First-principles data

Q: What does r²SCAN-L give for H substituting for O (site 2 of 3) in Ruddlesden–Popper Sr3Ti2O7 (I4/mmm) (1 in 14) (remark: doubtful: it includes the strain energy of another functional's geometry)?
A: The substitution energy is 4.63 eV.

Task: estimate the PBEsol+SOC result for a (010)-oriented surface of PrAuAl intermetallic (#62) (4.5 Å film).
Answer: net moment 0.88 μB/atom

Task: estimate the HISS result for a (0001)-oriented surface of MgPd₄Sn₂ intermetallic (#166) (21.7 Å film) (remark: doubtful: it includes the strain energy of another functional's geometry).
Answer: surface energy 0.63 J/m2

Q: What does DFT-r2SCAN give for the Ag_Pt defect in ScRh₂PtB (scandium rhodium platinum boride) (#10) (1 in 6)?
A: The density of states within about 0.4 eV of the Fermi level is 0.287 states/eV per atom.

Task: estimate the DFT-r2SCAN result for Pb₂FeTaO₆ (lead iron tantalum oxide) (#38) (remark: not the ground state).
Answer: largest spin moment on one atom 4.003 μB
As measured, Pb2FeTaO6 (alloy, R3m) has an ordered moment of 3.08 μB (for Fe, 10 K, neutron powder diffraction).

Task: estimate the DFT-PBEsol result for the Sr_Ca defect in Ca₂RuZn₃ intermetallic (#166) (1 in 8).
Answer: substitution energy 0.52 eV

Q: What does PET-OMAD-S (machine-learned potential) give for a 2D sheet of Hf₃S₃Se₂Te (#8) (1 layer) (remark: doubtful: it includes the strain energy of another functional's geometry)?
A: The energy of formation is -1.36 eV/atom.

Task: estimate the DFT-HSE06 result for the V_As⁰ defect in Ca₂Rh₃As (calcium rhodium arsenide) (#166) (24-atom cell).
Answer: density of states within about 0.4 eV of the Fermi level 0.381 states/eV per atom

Task: estimate the DFT-PBEsol result for ordered Ba₀.₅Sr₀.₅Ag₄Zn (#187).
Answer: elastic constant C33 122.0 GPa, elastic constant C44 24.03 GPa, highest zone-centre vibration of the computed cell 209.8 cm⁻¹, energy of mixing from SrAg4Zn and BaAg4Zn in the P-6m2 structure -0.601 meV/atom, Poisson's ratio (Hill average) 0.343 and longitudinal speed of sound in a polycrystal 3.621 km/s

Q: What does r²SCAN+rVV10 give for a (112̄0)-oriented surface of CoCu₅Al intermetallic (#160) (3.8 Å film) (remark: doubtful: it includes the strain energy of another functional's geometry)?
A: The surface energy is 1.99 J/m2.

Task: estimate the GAM result for the Nᵢ⁰ defect in HfTa₂Nb₃N₆ (hafnium tantalum niobium nitride) (#187) (48-atom cell, from the pure elements) (remark: doubtful: it includes the strain energy of another functional's geometry).
Answer: defect formation energy 4.66 eV

Task: estimate the EAM (force field) result for Ni₄Cu₃ intermetallic (#139) (remark: without LO-TO splitting).
Answer: top optical phonon 276 cm-1

Q: What does revPBE0 give for the Ru_Sn defect in atokite (Pd₃Sn) (1 in 8) (remark: doubtful: the moment doesn't fit the electron count, so bands are partly filled on this k-mesh)?
A: The computed gap between filled and empty levels is 0.000 eV, the net spin moment of the cell is 2.75 μB and the largest spin moment on one atom is 2.633 μB.

Q: What does DFT-r2SCAN give for a neutral Ti interstitial in Ti8N3O (C2/m) (36-atom cell)?
A: The largest shift of a host atom is 0.240 Å.

Task: estimate the r²SCAN+SOC result for a (100)-oriented surface of CaLa₂Pd₂ intermetallic (#127) (11.9 Å film).
Answer: computed band gap 0.00 eV

Task: estimate the DFT-r2SCAN result for the V_Sn⁰ defect in Y₂InSn₂ intermetallic (#127) (30-atom cell).
Answer: mean outward shift of the defect site's first shell of neighbours -0.101 Å and largest shift of a host atom 0.226 Å

Q: What does DFT-HSE06 give for the V_Ni⁰ defect (6-fold site) in PdNi₅Se₈ (palladium nickel selenide) (#119) (28-atom cell, from the pure elements) (remark: doubtful: it includes the strain energy of another functional's geometry)?
A: The defect formation energy is 2.45 eV.

Task: estimate the DFT (LDA) result for the V_Sn⁰ defect in MgGa₂SnO₆ (magnesium gallium tin oxide) (#164) (40-atom cell) (remark: doubtful: the moment doesn't fit the electron count, so bands are partly filled on this k-mesh).
Answer: computed widest gap near the Fermi level 1.322 eV and computed gap between filled and empty levels 0.000 eV

Q: What does DFT-r2SCAN give for Ti₂TaSi₂ (titanium tantalum silicide) (#127)?
A: The lattice constant a is 6.683 Å, the lattice constant c is 3.411 Å, the density is 7.257 g/cm³, the mean distance to the nearest neighbour is 2.502 Å and the shortest distance between two atoms is 2.384 Å.

Task: estimate the r²SCAN+SOC result for a (010)-oriented surface of NbW₄Mo intermetallic (#35) (13.4 Å film).
Answer: computed band gap 0.00 eV

Q: What does DFT-HSE06 give for the (101̄1) AlB2-type YB₂ surface (#191) (6.8 Å film)?
A: The computed band gap is 0.00 eV.
In experiments on bulk YB2 (P6/mmm), the band gap is 0 eV (metallic, no gap).

Q: What does optB88-vdW give for the Ti_As defect (6-fold site) in As₂Se₃ (#12) (8.33% Ti)?
A: The computed widest gap near the Fermi level is 0.442 eV.
Experiment gives undoped As2Se3 (amorphous) an optical gap of 1.76 eV (300 K, liquid quenched).

Q: What does DFT-HSE06 give for the (112̄0) NiAs-type TiSe surface (8.4 Å film)?
A: The computed band gap is 0.00 eV.

Q: What does DFT-r2SCAN give for Hf₃CoNi₂Al₃ intermetallic (#189)?
A: The bulk modulus is 158 GPa.

Q: What does PBEsol+D3(BJ) give for the (010) SrLaAuSTe₂ surface (#63) (14.4 Å film)?
A: The electron affinity is 2.68 eV.

Task: estimate the HSE12s result for the (0001) Ni3Sn-type Ni₃In surface (6.2 Å film) (remark: doubtful).
Answer: work function 4.30 eV

Task: estimate the DFT-r2SCAN result for the Li_Ag defect (next to 11 Ag and 1 As) in Ag₈As (silver arsenide) (#139) (1 in 24).
Answer: lattice constant a 8.696 Å, lattice constant c 4.134 Å, mean distance from the doped site to its 12 nearest neighbours 2.879 Å and change in volume per atom -0.598 %

Q: What does DFT-HSE06 give for Cu substituting for Au in Au3Ag3Al2 (P-62m) (1 in 9)?
A: The density of states within about 0.4 eV of the Fermi level is 0.183 states/eV per atom.

Q: What does rev-vdW-DF2 give for BiSbSTeSe (#8)?
A: The density is 6.457 g/cm³, the mean distance to the nearest neighbour is 2.818 Å, the lattice constant a is 19.83 Å, the lattice constant b is 4.155 Å, the lattice constant c is 7.168 Å and the β of the conventional cell is 97.49 °.

Q: What does DFT (LDA) give for Zn₃GaO₄ (zinc gallium oxide) (#121)?
A: The density of states within about 0.4 eV of the Fermi level is 0.107 states/eV per atom.

Q: What does HSE12s give for NiCo₂O₄ (nickel cobalt oxide) (#74)?
A: The density of states within about 0.4 eV of the Fermi level is 0.000 states/eV per atom and the largest spin moment on one atom is 2.629 μB.

Task: estimate the PET-OMat-S (machine-learned potential) result for the Li_Ag defect in Y₂AgSn intermetallic (#123) (1 in 8).
Answer: substitution energy 0.30 eV